MACE-MPA-0 (machine-learned potential) predicts that Fe2Co3Pt (Cmmm) has a volume of 12.4 Å³/atom. DFT-LDA predicts that oP10-iron tetraboride (-1.6% (100) biaxial strain) has a volume of 6.8 Å³/atom. When unstrained FeB4 (Pnnm) is measured, the volume is 7.28 Å³/atom (diffraction). GGA-PBEsol predicts that TaWC2 (P3m1, no. 156) has a volume of 13.1 Å³/atom. PBE+D3(BJ) predicts that In2SeS (Cm, no. 8) has a volume of 24.6 Å³/atom. GGA-PBEsol gives LiCuB2C2 (Imm2, no. 44) a volume of 8.1 Å³/atom. GGA-PBE gives Cu2CoSnSe4 (C2) (+3% biaxial strain in the (001) plane) a volume of 24.0 Å³/atom. In the lab, unstrained Cu2CoSnSe4 (I-42m) shows a volume of 22.72 Å³/atom (diffraction). GGA-PBEsol gives LaMnO3 (Pnma) a volume of 11.7 Å³/atom. When it is measured, the volume is 12.12 Å³/atom (diffraction). GGA-PBE gives BaPb3Al2Nb2O12 (I4mm, no. 107) a volume of 12.9 Å³/atom.